First-principles data

GGA-PBEsol predicts that monoclinic manganese hafnium zirconium sulfide (Mn2HfZr2S8) [#12] has a net magnetic moment of 0.74 μB per atom.

WC gives orthorhombic PtPdAgIn intermetallic [#47] (remark: doubtful) a mean Fermi velocity of 5.800 10⁵ m/s.

WC gives chalcopyrite AgAlSe2 (+1.6% uniaxial strain along [110]) a calculated band gap of 1.03 eV. As measured, unstrained AgAlSe2 (chalcopyrite, I-42d) has a band gap of 2.55 eV.

HSE06+D3(BJ) predicts that triclinic C8H10N2O6 [#1] (+2.4% uniaxial strain along [100]) has a calculated smallest direct gap of 4.535 eV.

HSE predicts that orthorhombic Hf2Zr2Pt3Au intermetallic [#25] (remark: doubtful: it includes the strain energy of another functional's geometry) has an energy relative to the I4mm order of -12.09 meV/atom.

PBE0 predicts that Ag2Al2S3Te [C2] (+1.6% uniaxial strain along [001], other dimensions held) has a calculated band gap of 3.25 eV.

SevenNet-l3i5 (machine-learned potential) predicts that orthorhombic strontium cadmium antimonide (Sr2CdSb2) [#36] has a formation energy of -0.85 eV per atom.

rVV10 predicts that rhombohedral C4Cl3CoO4Sn [#146] (remark: without LO-TO splitting) has a highest zone-center phonon frequency of 2076 cm⁻¹.

rev-vdW-DF2 gives AuCu3-type YPd3 an elastic constant C44 of 74.66 GPa, a Poisson's ratio (Hill average) of 0.311, a longitudinal speed of sound in a polycrystal of 4.692 km/s, a transverse speed of sound in a polycrystal of 2.458 km/s and an elastic Debye temperature of 316.6 K. As measured, it has a Debye temperature of 312 K (polycrystal, calorimetric, low-temperature specific heat).

SevenNet-0 (machine-learned potential) gives rhombohedral RbBiSTe [#160] a bulk modulus of 27 GPa.

GGA-PBEsol predicts that monoclinic ordered Cu2GeTe0.5S0.5Se2 [#8] (-2% biaxial strain in the (010) plane) has an energy relative to the unstrained cell of 6.881 meV/atom and a mean in-plane stress, positive in tension of -2.507 GPa.

HSE06+D3(BJ) gives triclinic C6H22Br4N2Sn [#2] (at 2 GPa) a volume of 10.1 Å³ per atom.

DD-RSH-CAM gives triclinic C10H14O4Pt [#2] (at 2 GPa) a calculated band gap of 5.22 eV.

HSE predicts that cubic Ta6PdPt intermetallic [#200] has a volume of 17.1 Å³ per atom.

SevenNet-0 (machine-learned potential) predicts that tetragonal USn3 intermetallic [#123] (+4.5% biaxial strain in the (110) plane, other dimensions held) has an energy relative to the unstrained cell of 48.07 meV/atom and a mean in-plane stress, positive in tension of 5.985 GPa.

GGA-PBEsol predicts that cubic TaW2Pt intermetallic [#225] has a formation energy of 0.18 eV per atom.

r²SCAN predicts that Cs2Pt4SeS5 [Cm] has a mean electron effective mass of 0.50 electron masses.

optB88-vdW predicts that hexagonal PtCu6In intermetallic [#187] has a calculated band gap of 0.00 eV.

SOGGA predicts that tetragonal HfPt2 intermetallic [#139] has a volume of 16.6 Å³ per atom.

MACE-MPA-0+D3(BJ) (machine-learned potential) predicts that rhombohedral ordered Cs0.5Rb0.5O4Br0.5Cl0.5 [#160] has an elastic constant C44 of 5.61 GPa, a Poisson's ratio (Hill average) of 0.385, a longitudinal speed of sound in a polycrystal of 2.489 km/s, a transverse speed of sound in a polycrystal of 1.078 km/s and an elastic Debye temperature of 135.3 K.

rev-vdW-DF2 gives monoclinic ordered MoS0.5Se1.5 [#6] a volume of 20.3 Å³ per atom.

rev-vdW-DF2 predicts that monoclinic tantalum oxide (Ta2O5) [#12] (remark: doubtful) has a hole mass (harmonic mean over directions) of 2.098 m_e.

DD-PBE0 predicts that trigonal YGeTaO6 [#149] has a calculated band gap of 5.61 eV.

WC predicts that tetragonal Sc4FePt intermetallic [#123] has a calculated band gap of 0.00 eV.

PET-OMat-S (machine-learned potential) predicts that tetragonal tungsten ruthenium cobalt silicide (WRu3CoSi5) [#99] (-1.2% biaxial strain in the (001) plane) has an energy relative to the unstrained cell of 4.704 meV/atom and a mean in-plane stress, positive in tension of -5.040 GPa.

r²SCAN predicts that MnAu9Pt2 [P4/mmm] (remark: doubtful: it includes the strain energy of another functional's geometry) has a formation energy of -0.05 eV per atom.

r²SCAN gives alpha-Zn2V2O7 [#15] a lattice constant a of 7.471 Å, a lattice constant b of 8.284 Å, a lattice constant c of 10.12 Å, a density of 3.933 g/cm³, a mean distance to the nearest neighbour of 1.746 Å and a β of the conventional cell of 111.6 °. In experiments on it, a = 7.434, b = 8.325, c = 10.095 Å (powder X-ray diffraction, on the paper's own axes).

GGA-PBEsol predicts that MnNi2Pd2Cu3 [P4mm] has a density of states within about 0.2 eV of the Fermi level of 0.913 states/eV per atom, a spin polarisation near the Fermi level of 13.96 % and a largest spin moment on one atom of 3.312 μB.

TM predicts that ScGa5B2N8 [P3m1] (on the lattice of ScAl5B2N8) has a mean electron effective mass of 0.82 electron masses.

PET-MAD-S 1.6 (machine-learned potential) gives B2PAs [I-42d] a bulk modulus of 149 GPa.

GGA-PBEsol predicts that rhombohedral ordered Cd0.75Mg0.25Se [#160] has an elastic Debye temperature of 192.1 K.

HSE predicts that HfGeO4 [Cmmm] (-1.2% biaxial strain in the (100) plane) has a calculated smallest direct gap of 3.474 eV, a median energy of the optical transitions of 12.13 eV, an energy relative to the unstrained cell of 5.735 meV/atom and a mean in-plane stress, positive in tension of -7.002 GPa.